Task: estimate the HSE result for ScGaGeSiO7 (space group P1, #1).
Answer: calculated widest gap near the Fermi level 5.826 eV and calculated gap between filled and empty levels 5.826 eV

Q: What does LDA give for GaAlS3 (space group R-3, #148)?
A: The calculated widest gap near the Fermi level is 1.499 eV and the calculated gap between filled and empty levels is 1.499 eV.

Task: estimate the HSE result for a freestanding sheet of GeSb2Te4.
Answer: calculated widest gap near the Fermi level 1.014 eV and calculated gap between filled and empty levels 1.014 eV

Task: estimate the rev-vdW-DF2 result for a v(S)^{×} center (site 1 of 2) in Zn2SSe (space group P3m1, #156) (supercell size: 32 atoms).
Answer: calculated widest gap near the Fermi level 1.467 eV and calculated gap between filled and empty levels 1.467 eV

Q: What does GGA-PBEsol give for a neutral In vacancy (next to 3 As and 1 P) in In3P2As (space group P3m1) (24-atom cell)?
A: The calculated widest gap near the Fermi level is 0.245 eV and the calculated gap between filled and empty levels is 0.000 eV.

Q: What does RPBE give for Ge3Si3N8 (space group R3)?
A: The calculated widest gap near the Fermi level is 2.970 eV and the calculated gap between filled and empty levels is 2.970 eV.

Experiment gives undoped PbO (massicot, Pbcm) a band gap of 2.8 eV.
Task: estimate the rVV10 result for a Cu(i)^{×} center in β-PbO (supercell size: 32 atoms).
Answer: calculated widest gap near the Fermi level 1.396 eV and calculated gap between filled and empty levels 0.000 eV

Q: What does HSE06@PBE give for MgCdZn2O4 (space group P3m1)?
A: The calculated widest gap near the Fermi level is 2.118 eV and the calculated gap between filled and empty levels is 2.118 eV.

Experimentally, MoSeS (Janus 1H monolayer, P3m1) has an optical gap of 1.75 eV (monolayer, 77 K, photoluminescence).
Q: What does HSE06@PBE give for MoSeS (space group C2/m, #12)?
A: The calculated widest gap near the Fermi level is 1.242 eV and the calculated gap between filled and empty levels is 1.242 eV.

In the lab, Al0.5Ga1.5O3 (alloy, monoclinic beta, C2/m) shows a band gap of 5.15 eV (film, XPS energy loss onset).
Q: What does GGA-PBEsol give for Zr substituting for Al in AlGa3O6 (space group R3) (1 in 4)?
A: The calculated widest gap near the Fermi level is 3.044 eV and the calculated gap between filled and empty levels is 0.000 eV.

Task: estimate the GGA-PBEsol result for a Ge(Si)^{×} center in Mg2GeSiO6 (space group R3, #146) (supercell size: 40 atoms).
Answer: calculated widest gap near the Fermi level 4.593 eV and calculated gap between filled and empty levels 4.593 eV

Task: estimate the r2SCAN0 result for LiMg6GaO8 (space group P4/mmm, #123).
Answer: calculated widest gap near the Fermi level 5.306 eV and calculated gap between filled and empty levels 5.306 eV

Measurements on ZnTe (F-43m) find a band gap of 2.2 eV (approximate).
Task: estimate the GGA-PBE result for ZnTe (space group F-43m).
Answer: calculated widest gap near the Fermi level 1.076 eV and calculated gap between filled and empty levels 1.076 eV

Experiment gives undoped CdTeMoO6 (tetragonal, P-421m) a band gap of 3.59 eV.
Task: estimate the LDA result for a Zn(Cd) center in CdTeMoO6 (space group P-421m, #113) (1 out of 4).
Answer: calculated widest gap near the Fermi level 2.945 eV and calculated gap between filled and empty levels 2.945 eV

Task: estimate the r2SCAN+rVV10 result for a W(Mo)^{×} center (site 3 of 3) in WMo3SeTe7 (space group P3m1, #156) (supercell size: 36 atoms).
Answer: calculated widest gap near the Fermi level 0.480 eV and calculated gap between filled and empty levels 0.480 eV

Experiment gives LaTa3O9 (perovskite) a band gap of 3.87 eV.
Task: estimate the HSE06@PBE result for LaTa3O9 (space group C2/m).
Answer: calculated widest gap near the Fermi level 4.168 eV and calculated gap between filled and empty levels 4.168 eV

When CdTe (F-43m) is measured, the band gap is 1.5 eV (sphalerite, at Γ).
Task: estimate the PBE0 result for CdTe.
Answer: calculated widest gap near the Fermi level 2.366 eV and calculated gap between filled and empty levels 2.366 eV

Task: estimate the GGA-PBEsol result for MgZn5S3Se3 (space group P3m1).
Answer: calculated widest gap near the Fermi level 1.552 eV and calculated gap between filled and empty levels 1.552 eV

Task: estimate the r²SCAN result for an Ag(Si) center (site 2 of 2) in SnSi3O8 (space group Cmmm, #65) (1 out of 6) (remark: doubtful).
Answer: calculated widest gap near the Fermi level 2.815 eV

Q: What does r²SCAN give for a neutral Te vacancy (site 2 of 3) in a sheet of Bi4SeTe5 (20-atom cell)?
A: The calculated widest gap near the Fermi level is 0.608 eV and the calculated gap between filled and empty levels is 0.608 eV.

Task: estimate the r²SCAN result for Ga2Al2GeO8 (space group C2/m, #12).
Answer: calculated widest gap near the Fermi level 3.474 eV and calculated gap between filled and empty levels 3.474 eV

Task: estimate the HSE result for TlAlF4 (space group P4/mmm, #123).
Answer: calculated widest gap near the Fermi level 5.509 eV and calculated gap between filled and empty levels 5.509 eV

Task: estimate the HSEsol result for an Al(Ge) center (site 2 of 2) in Zr3Ge3N8 (space group C2, #5) (1 out of 6).
Answer: calculated widest gap near the Fermi level 2.207 eV, calculated gap between filled and empty levels 0.000 eV, net spin moment of the cell 1 μB and largest spin moment on one atom 0.204 μB

Q: What does HSE give for In7GaN8 (space group P3m1, #156)?
A: The calculated widest gap near the Fermi level is 0.852 eV and the calculated gap between filled and empty levels is 0.852 eV.

Q: What does GGA-PBE give for Ga3As2P (space group I-4m2)?
A: The calculated widest gap near the Fermi level is 0.593 eV and the calculated gap between filled and empty levels is 0.593 eV.

Q: What does GGA-PBE give for a Sn(In) center in In2GaAlO6 (space group P-6m2, #187) (1 out of 6)?
A: The calculated widest gap near the Fermi level is 1.359 eV and the calculated gap between filled and empty levels is 0.000 eV.

Task: estimate the mBJ result for a v(In)^{×} center in ScInN2 (space group R-3m, #166) (supercell size: 28 atoms).
Answer: calculated widest gap near the Fermi level 2.143 eV and calculated gap between filled and empty levels 0.000 eV

Task: estimate the TPSS result for GaBN2 (space group P3m1, #156).
Answer: calculated widest gap near the Fermi level 3.324 eV and calculated gap between filled and empty levels 3.324 eV

Task: estimate the TPSS result for Li2TaNbO6 (space group R3, #146).
Answer: calculated widest gap near the Fermi level 3.626 eV and calculated gap between filled and empty levels 3.626 eV

In the lab, undoped MgTe (β, wurtzite, P63mc) shows a band gap of 3.49 eV (direct).
Q: What does HSE give for a Ga(Mg) center in wurtzite MgTe (1 out of 18)?
A: The calculated widest gap near the Fermi level is 1.498 eV, the calculated gap between filled and empty levels is 0.265 eV and the largest spin moment on one atom is 0.236 μB.

Q: What does HSE03 give for a Si(C)^{×} center (next to 3 Si and 1 Ti) in TiSiC2 (space group P63mc, #186) (supercell size: 32 atoms)?
A: The calculated widest gap near the Fermi level is 0.612 eV and the calculated gap between filled and empty levels is 0.612 eV.

Measurements on WMoS2Se2 (alloy, P63/mmc) find an optical gap of 1.74 eV (nanostructure, UV-Vis absorbance).
Q: What does PBE+D3(BJ) give for Ta substituting for Mo (site 2 of 2) in WMoS2Se2 (space group Pm) (1 in 4) (remark: doubtful)?
A: The calculated widest gap near the Fermi level is 0.605 eV.